Simulation summary

crystal, symmetry, method, cell volume per atom [A^3/atom], experiment
Ni20Sn3B6, "Fm-3m, #225", r2SCAN meta-GGA, 10.2, volume = 10.26 Å³/atom (diffraction)